{"formula": "molybdenum chloride (MoCl₆)", "sg": "P3̄1m, trigonal", "case": "at 0.5 GPa", "xc": "HSE06+D3", "lattice constant a [Å]": 6.089, "lattice constant c [Å]": 5.586, "density [g/cm³]": 2.857, "mean distance to the nearest neighbour [Å]": 2.274, "shortest distance from Cl to its first shell of neighbours [Å]": 2.274, "longest distance from Cl to its first shell of neighbours [Å]": 2.274}
{"formula": "zirconium titanium nickel silicide (ZrTi₂NiSi₄)", "sg": "Pm, monoclinic", "case": "-2.4% biaxial strain in the (001) plane", "xc": "PBEsol", "lattice constant a [Å]": 4.814, "lattice constant b [Å]": 3.623, "lattice constant c [Å]": 6.951, "density [g/cm³]": 4.953, "mean distance to the nearest neighbour [Å]": 2.387, "shortest distance from Si to its first shell of neighbours [Å]": 2.209}
{"formula": "SrTi2HfO6", "sg": "P4/mmm", "xc": "r2SCAN", "lattice constant a [Å]": 3.879, "lattice constant c [Å]": 7.650, "density [g/cm³]": 6.604, "mean distance to the nearest neighbour [Å]": 2.062, "shortest distance from Sr to its first shell of neighbours [Å]": 2.743, "longest distance from Sr to its first shell of neighbours [Å]": 2.907}
{"formula": "vanadium nickel aluminum boride (V₂NiAl₂B₂)", "sg": "Cmmm, orthorhombic", "case": "-2% biaxial strain in the (001) plane", "xc": "r2SCAN", "lattice constant a [Å]": 2.899, "lattice constant b [Å]": 16.32, "lattice constant c [Å]": 3.061, "density [g/cm³]": 5.414, "mean distance to the nearest neighbour [Å]": 2.133, "shortest distance from V to its first shell of neighbours [Å]": 2.214}
{"formula": "strontium copper oxide (Sr₂CuO₃)", "sg": "Immm, orthorhombic", "case": "+3% biaxial strain in the (100) plane", "xc": "r2SCAN", "lattice constant a [Å]": 3.457, "lattice constant b [Å]": 4.052, "lattice constant c [Å]": 13.00, "density [g/cm³]": 5.229, "mean distance to the nearest neighbour [Å]": 2.176, "shortest distance from Sr to its first shell of neighbours [Å]": 2.565, "experiment": "Sr2CuO3 (orthorhombic chain cuprate, Immm): a = 12.72, b = 3.904, c = 3.496 Å (powder X-ray diffraction, on the paper's own axes)"}
{"formula": "C₁₄H₁₂F₁₂I₂N₂", "sg": "P1̄, triclinic", "case": "at 4 GPa", "xc": "r²SCAN+D3(BJ)", "lattice constant a [Å]": 4.759, "lattice constant b [Å]": 8.996, "lattice constant c [Å]": 10.10, "density [g/cm³]": 2.816, "mean distance to the nearest neighbour [Å]": 1.255, "shortest distance from I to its first shell of neighbours [Å]": 2.154, "experiment": "C14H12F12I2N2 (P-1): a = 5.241, b = 9.739, c = 10.387 Å (single crystal, 90 K, single-crystal XRD, on the paper's own axes)"}
{"formula": "intermetallic Mn₃Co₂PtNi₂", "sg": "Fmm2, orthorhombic", "xc": "PBEsol", "remark": "doubtful", "lattice constant a [Å]": 7.050, "lattice constant b [Å]": 7.122, "lattice constant c [Å]": 7.300, "density [g/cm³]": 10.78, "mean distance to the nearest neighbour [Å]": 2.473}
{"formula": "tetragonal TiCaO₃", "case": "-1.5% biaxial strain in the (001) plane", "xc": "r2SCAN", "lattice constant a [Å]": 5.292, "lattice constant c [Å]": 7.871, "density [g/cm³]": 4.096, "mean distance to the nearest neighbour [Å]": 2.034, "shortest distance from Ti to its first shell of neighbours [Å]": 1.928, "longest distance from Ti to its first shell of neighbours [Å]": 1.968, "experiment": "unstrained TiCaO3 (I4/mcm): a = 5.498, c = 7.783 Å (298 K, diffraction); unstrained TiCaO3 (orthorhombic perovskite, Pnma): density = 4.03 g/cm³"}
{"formula": "palladium lead iodide (PdPbI₆)", "sg": "R3̄m, rhombohedral", "case": "+1.5% biaxial strain in the (0001) plane", "xc": "r2SCAN", "lattice constant a [Å]": 12.54, "lattice constant c [Å]": 7.701, "density [g/cm³]": 5.108, "mean distance to the nearest neighbour [Å]": 2.801, "shortest distance from I to its first shell of neighbours [Å]": 2.739, "longest distance from I to its first shell of neighbours [Å]": 2.739}
{"formula": "C₂₄H₁₆", "sg": "P2₁, monoclinic", "xc": "rVV10", "lattice constant a [Å]": 6.123, "lattice constant b [Å]": 7.155, "lattice constant c [Å]": 16.68, "density [g/cm³]": 1.390, "mean distance to the nearest neighbour [Å]": 1.152, "β of the conventional cell [°]": 95.79, "experiment": "a = 6.157, b = 7.252, c = 16.757 Å (single crystal, single-crystal X-ray diffraction, on the paper's own axes)"}
{"formula": "titanium chromium phosphide (TiCrP)", "sg": "P6̄2m, hexagonal", "case": "+2.4% biaxial strain in the (0001) plane", "xc": "r2SCAN", "lattice constant a [Å]": 6.531, "lattice constant c [Å]": 3.170, "density [g/cm³]": 5.565, "mean distance to the nearest neighbour [Å]": 2.420, "shortest distance from Cr to its first shell of neighbours [Å]": 2.298, "longest distance from Cr to its first shell of neighbours [Å]": 2.882, "experiment": "unstrained TiCrP (P-62m): a = 6.4, c = 3.29 Å (diffraction)"}
{"formula": "alpha-CF₄", "sg": "C2/c, monoclinic", "case": "at 4 GPa", "xc": "HSE06+D3", "remark": "doubtful: two programs disagree under rVV10", "lattice constant a [Å]": 7.952, "lattice constant b [Å]": 3.931, "lattice constant c [Å]": 7.963, "change in volume [%]": -21.70, "experiment": "CF4 (C2/c): a = 8.435, b = 4.32, c = 8.48 Å (diffraction, on the paper's own axes)"}
{"formula": "KLiSeO4", "sg": "Imm2", "case": "F-43m order", "xc": "r2SCAN", "lattice constant a [Å]": 5.670, "lattice constant b [Å]": 5.671, "lattice constant c [Å]": 8.027, "density [g/cm³]": 2.432, "mean distance to the nearest neighbour [Å]": 1.907}
{"formula": "GaAlS₂Se", "sg": "Cmc2₁, orthorhombic", "case": "+0.8% biaxial strain in the (010) plane", "xc": "HSE06+D3", "lattice constant a [Å]": 3.692, "lattice constant b [Å]": 19.13, "lattice constant c [Å]": 5.967, "density [g/cm³]": 3.779, "mean distance to the nearest neighbour [Å]": 2.308, "shortest distance from Ga to its first shell of neighbours [Å]": 2.228}
{"formula": "MoWIr6Ge8", "sg": "R3", "xc": "r2SCAN", "lattice constant a [Å]": 7.025, "lattice constant c [Å]": 17.39, "density [g/cm³]": 13.50, "mean distance to the nearest neighbour [Å]": 2.439, "shortest distance from Ir to its first shell of neighbours [Å]": 2.421, "longest distance from Ir to its first shell of neighbours [Å]": 2.499}
{"formula": "titanium telluride (Ti₃Te₄)", "sg": "C2/m, monoclinic", "case": "at 4.5 GPa", "xc": "r2SCAN", "lattice constant a [Å]": 14.15, "lattice constant b [Å]": 3.749, "lattice constant c [Å]": 6.937, "density [g/cm³]": 6.795, "mean distance to the nearest neighbour [Å]": 2.723, "shortest distance from Ti to its first shell of neighbours [Å]": 2.692}
{"formula": "CdCu₂SiSe₂Te₂", "sg": "C2, monoclinic", "case": "-2% uniaxial strain along [001]", "xc": "HSE06", "lattice constant a [Å]": 12.82, "lattice constant b [Å]": 6.006, "lattice constant c [Å]": 5.826, "density [g/cm³]": 5.601, "mean distance to the nearest neighbour [Å]": 2.442, "shortest distance from Te to its first shell of neighbours [Å]": 2.522}
{"formula": "intermetallic Ta₂MoOs", "sg": "Fm3̄m, cubic", "case": "+3% biaxial strain in the (111) plane", "xc": "r2SCAN", "lattice constant a [Å]": 6.463, "density [g/cm³]": 15.98, "mean distance to the nearest neighbour [Å]": 2.696, "shortest distance from Os to its first shell of neighbours [Å]": 2.703, "longest distance from Os to its first shell of neighbours [Å]": 2.830, "strain normal to the (111) plane [%]": -2.377}
{"formula": "MnGeO₂", "sg": "Cmc2₁, orthorhombic", "case": "-1% biaxial strain in the (010) plane", "xc": "r²SCAN+rVV10", "lattice constant a [Å]": 3.006, "lattice constant b [Å]": 14.95, "lattice constant c [Å]": 4.661, "density [g/cm³]": 5.061, "mean distance to the nearest neighbour [Å]": 1.924, "shortest distance from Ge to its first shell of neighbours [Å]": 1.892}
{"formula": "C₄H₆N₂O₄", "sg": "P1̄, triclinic", "case": "at 1 GPa", "xc": "r²SCAN+D3(BJ)", "lattice constant a [Å]": 5.344, "lattice constant b [Å]": 6.946, "lattice constant c [Å]": 7.979, "density [g/cm³]": 1.833, "mean distance to the nearest neighbour [Å]": 1.130, "shortest distance from C to its first shell of neighbours [Å]": 1.083, "experiment": "C4H6N2O4 (P-1): a = 5.503, b = 7.058, c = 8.272 Å (single crystal, 150 K, single-crystal X-ray diffraction, on the paper's own axes)"}
{"formula": "Ti4RuFe3", "sg": "P4/mmm", "xc": "r2SCAN", "lattice constant a [Å]": 2.977, "lattice constant c [Å]": 11.90, "density [g/cm³]": 7.245, "mean distance to the nearest neighbour [Å]": 2.570}
{"formula": "intermetallic Mo₁₅Co", "sg": "Pm3̄m, cubic", "xc": "PBEsol", "lattice constant a [Å]": 6.225, "density [g/cm³]": 10.31, "mean distance to the nearest neighbour [Å]": 2.695, "shortest distance from Co to its first shell of neighbours [Å]": 2.697, "longest distance from Co to its first shell of neighbours [Å]": 2.697}
{"formula": "magnesium vanadium oxide (Mg₂V₂O₇)", "sg": "P1̄, triclinic", "xc": "HSE06", "lattice constant a [Å]": 4.914, "lattice constant b [Å]": 5.427, "lattice constant c [Å]": 10.67, "density [g/cm³]": 3.259, "mean distance to the nearest neighbour [Å]": 1.744, "shortest distance from O to its first shell of neighbours [Å]": 1.615, "experiment": "a = 4.928, b = 5.416, c = 10.67 Å (powder X-ray diffraction, on the paper's own axes), density = 3.1 g/cm³ (triclinic)"}
{"formula": "Al₅InAs₃P₃", "sg": "P3m1, trigonal", "xc": "HSE06", "lattice constant a [Å]": 3.986, "lattice constant c [Å]": 19.59, "density [g/cm³]": 3.496, "mean distance to the nearest neighbour [Å]": 2.411, "shortest distance from In to its first shell of neighbours [Å]": 2.542, "longest distance from In to its first shell of neighbours [Å]": 2.623}
{"formula": "tungsten molybdenum chromium nitride (W₂Mo₂CrN₅)", "sg": "P3m1, trigonal", "case": "at 5 GPa", "xc": "r2SCAN", "lattice constant a [Å]": 2.826, "lattice constant c [Å]": 27.99, "density [g/cm³]": 11.70, "mean distance to the nearest neighbour [Å]": 2.129, "shortest distance from N to its first shell of neighbours [Å]": 2.055, "longest distance from N to its first shell of neighbours [Å]": 2.213}
{"formula": "CaSb₂VO₆", "sg": "R3, rhombohedral", "xc": "PBE+U", "lattice constant a [Å]": 5.841, "lattice constant c [Å]": 15.54}
{"formula": "SnMoS4", "case": "sheet", "xc": "r2SCAN", "lattice constant a [Å]": 5.755, "lattice constant b [Å]": 7.150, "mean distance to the nearest neighbour [Å]": 2.447, "height between the outermost atoms [Å]": 3.158, "shortest distance from Sn to its first shell of neighbours [Å]": 2.582, "longest distance from Sn to its first shell of neighbours [Å]": 2.711}
{"formula": "CuGdOSe", "sg": "P4/nmm, tetragonal", "xc": "PBEsol", "lattice constant a [Å]": 3.876, "lattice constant c [Å]": 8.570, "density [g/cm³]": 8.144, "mean distance to the nearest neighbour [Å]": 2.366, "experiment": "a = 3.919, c = 8.723 Å (powder X-ray diffraction)"}
{"formula": "magnesium gallium nitride (Mg₄Ga₂N)", "sg": "I4₁/amd, tetragonal", "xc": "r2SCAN", "lattice constant a [Å]": 4.219, "lattice constant c [Å]": 25.24, "density [g/cm³]": 3.705, "mean distance to the nearest neighbour [Å]": 2.282}
{"formula": "VFeO₄-IV", "xc": "r2SCAN", "lattice constant a [Å]": 4.490, "lattice constant b [Å]": 5.510, "lattice constant c [Å]": 4.789, "density [g/cm³]": 4.787, "mean distance to the nearest neighbour [Å]": 1.810, "β of the conventional cell [°]": 90.46, "experiment": "a = 4.511, b = 5.527, c = 4.851 Å (on the paper's own axes); VFeO4 (P-1): density = 3.68 g/cm³"}
{"formula": "HfPbSiO₅", "sg": "C2/c, monoclinic", "case": "+1.5% biaxial strain in the (100) plane", "xc": "r2SCAN", "lattice constant a [Å]": 6.912, "lattice constant b [Å]": 9.341, "lattice constant c [Å]": 7.605, "density [g/cm³]": 7.385, "mean distance to the nearest neighbour [Å]": 1.827, "shortest distance from O to its first shell of neighbours [Å]": 1.638}
{"formula": "potassium lanthanum arsenide (KLaAs)", "sg": "Imm2, orthorhombic", "case": "at 6 GPa", "xc": "r2SCAN", "lattice constant a [Å]": 4.357, "lattice constant b [Å]": 4.646, "lattice constant c [Å]": 16.34, "density [g/cm³]": 5.080, "mean distance to the nearest neighbour [Å]": 3.032}